Simulation summary

Formula	Space group	measured	Theory	Volume [Å³ per atom]
Rb₃As₉P₂	Pbcn	-	r2SCAN+rVV10	31.6
Ca₂ReO₄(AsO₄)	C2	-	r2SCAN meta-GGA	12.4
tantalum dioxide	I4₁/amd	TaO2 (I41/a): volume 11.31 Å³/atom (diffraction)	r2SCAN meta-GGA	11.7
NaFe3(SO4)2(OH)6	C2	NaFe3(SO4)2(OH)6 (R-3m): volume 9.86 Å³/atom (diffraction)	r2SCAN+U	9.9
barium sulfite	R3m	-	r2SCAN meta-GGA	16.9
TlCuCd₂Sb₂S₆	I-42m	-	r2SCAN meta-GGA	25.3
Pt2SeS	P-4m2	-	HSE06 hybrid DFT	20.1
CaPt₂Be₂	I4/mmm	-	r2SCAN meta-GGA	15.7
monocalcium aluminate	P6₃mc	CaAl2O4 (P21/c): volume 12.73 Å³/atom (diffraction)	r2SCAN meta-GGA	18.7
MgAg₃	P6₃/mmc	MgAg3 (Pm-3m): volume 17.34 Å³/atom (diffraction)	r2SCAN meta-GGA	17.4
NaLiPbSnBi₆	R3m	-	r2SCAN+rVV10	31.5
AgCd₂AlS₄	I-42m	-	r2SCAN meta-GGA	23.3
CsGaTe2	P41212	CsGaTe2 (C2/c): volume 38.40 Å³/atom (diffraction)	r2SCAN+rVV10	39.0
lithium superoxide	P6₃/mmc	LiO2 (Fm-3m): volume 8.59 Å³/atom (diffraction)	r2SCAN meta-GGA	9.0
HeSi	Fd-3m	-	r2SCAN meta-GGA	12.3
silver niobium oxide	R3c	AgNbO3 (Pbcm): volume 12.15 Å³/atom (292 K, diffraction)	r2SCAN meta-GGA	12.3